Computed values

SrP3 [C2/m] / AM05 / mean atomic volume: 22.0 Å³ per atom
coesite (SiO2) [C2/c] / DFT (r2SCAN) / mean atomic volume: 11.5 Å³ per atom [experiment: volume = 12.71 Å³/atom (diffraction)]
AgAu3 [P-6m2] / DFT (r2SCAN) / mean atomic volume: 17.5 Å³ per atom
Al2Ag2S3Te [C2] / r²SCAN0 / mean atomic volume: 23.3 Å³ per atom